r2SCAN gives the (31-1) surface of Ba2Cu2ThS5 in C2/m a surface energy per unit area of 0.5 J/m^2.
vdW-DF-cx predicts that Hf1 Se1 Ta1 in P4/nmm has a mass density of 12.61 g/cm³, an energy relative to the most stable decomposition products of 59 meV/atom and a D(E_F) of 0.63 per eV per atom.
r2SCAN gives Au1 Ba1 O2 in C2/m a heat of formation of -1.6 eV/atom.
r2SCANh predicts that Li7 Nb1 O30 Ti12 in R3 has an electronic dielectric constant of 5.05.
r2SCAN gives Al4 Ni1 Ru3 in Im-3m (spin-orbit: if heavy) an Allen-Dynes logarithmic average frequency ω_ln (r2SCAN, any SOC correction included) of 22.7 meV and a twice the first moment of the Eliashberg function α²F(ω) of 107 meV².
r2SCAN+U predicts that Ca4 Mn1 O8 Ti1 in P-1 has a magnetization M of 0.0 Bohr magnetons per atom.
r2SCAN+rVV10 predicts that a (01-11)-oriented surface of hexagonal lanthanum oxysulphide has an ionization potential (IP) of 5.0 eV.
r2SCAN predicts that a (110)-oriented surface of pyrochlore samarium dititanate (remark: 4f levels left out) has an ionization potential (IP) of 5.8 eV.
r2SCAN predicts that Al1 Ca1 Mg1 in Cmcm has a shear modulus of elasticity of 33 GPa and an E-modulus of 78 GPa.
r2SCAN predicts that a (110)-oriented surface of Cu3Au-type LiAu3 has a vacuum work function of 4.2 eV.
r2SCAN gives Ag1 B1 S2 in I-42d a shear modulus of elasticity of 27 GPa and an E-modulus of 73 GPa.
r2SCAN gives Cu2MgGeTe4 in I-42m a lattice contribution to the thermal conductivity along a at 300 K (Boltzmann transport, r2SCAN functional) of 6.81 W/(m K), a lattice thermal conductivity along the b axis at 300 K (BTE, r2SCAN) of 6.81 W/(m K), a κ_ph ∥ c (300 K, BTE, r2SCAN) of 5.51 W/(m K), a thermal-conductivity-weighted median phonon mean free path at 300 K from r2SCAN BTE calculations of 109.6 nm, a direction-averaged phonon thermal conductivity of the isotopically pure crystal at 300 K from the Boltzmann transport equation with r2SCAN of 6.51 W/(m K) and a proportion of heat-carrying phonon scattering due to four-phonon interactions in an r2SCAN BTE calculation at 300 K of 17.3 %.
r2SCAN gives In2 O5 Zn2 in R3m a mass density of 6.30 g/cm³, an energy relative to the most stable decomposition products of 94 meV/atom and a cohesive energy (E_coh) of 4.10 eV/atom.
r2SCAN predicts that Li2 Se3 Sn1 in C2/m has a magnetization M of 0.0 Bohr magnetons per atom.
r2SCAN gives Cu1 Ga1 Ge2 Y2 in Pmm2 a phonon-limited resistivity at 300 K along the most conductive direction (r2SCAN, with any spin-orbit correction) of 32.33 μΩ·cm.
r2SCAN predicts that beta-distrontium silicate has a r2SCAN-BTE phonon thermal conductivity at 300 K, maximised over all directions of 2.33 W/(m K).
an optimally tuned hybrid with spin-orbit coupling predicts that Cu1 Ga1 Se3 Zn1 in Cm has a theoretical band gap E_g of 1.5 eV.
HSE06 predicts that Br6 Gd1 K1 Na2 in R3 has a theoretical smallest direct band-gap energy E_g,dir of 5.55 eV and a theoretical band gap in the presence of spin-orbit coupling of 5.24 eV.
r2SCAN predicts that Ba1 Sr2 Zn4 in Immm has a r2SCAN resistivity of a square wire of width 8 nm at 300 K, including any spin-orbit correction of 61.3 μΩ·cm, a r2SCAN Drude scattering time τ of electrons at 300 K, including any SOC correction of 7.7 fs, a phonon contribution to the resistivity at 77 K from Ziman's formula with the r2SCAN functional and any spin-orbit coupling (SOC) correction of 10.78 μΩ·cm, an unscreened free-carrier plasma energy (r2SCAN meta-GGA, any SOC correction included) of 3.58 eV, a d ln ρ_e-ph/dT at T = 300 K (r2SCAN, SOC-corrected where applicable) of 0.342 % per K and a ratio of the resistivity along the least conductive direction to that along the most conductive of 1.30.
r2SCAN predicts that a (110)-oriented surface of Ba1 Ga2 Rh2 in Fddd has a vacuum work function of 3.4 eV.
r2SCAN predicts that C2 Hf1 Ta1 in R-3m has a r2SCAN logarithmically averaged phonon energy ħω_log of 27.9 meV, a defect-free London length λ_L with the r2SCAN functional of 38 nm, a clean-limit coherence length (r2SCAN) of 200 nm, a superconducting gap variation over the Fermi surface (r2SCAN) of 31 % and a λ⟨ω²⟩ (r2SCAN) of 1215 meV².
r2SCAN gives Ba5 O21 Si8 in Cc a cell volume per atom of 16 Å3/atom. In the lab, Ba5 O21 Si8 (C2/c) shows a volume of 15.52 Å³/atom (diffraction).
r2SCAN gives As1 O5 P1 in P2_12_12_1 a mass density of 3.92 g/cm³, an energy relative to the most stable decomposition products of -76 meV/atom and a cohesive energy (E_coh) of 4.67 eV/atom.
r2SCAN predicts that Ca1 Ir2 Zn9 in I4_1/amd has a theoretical band gap E_g of 0.0 eV.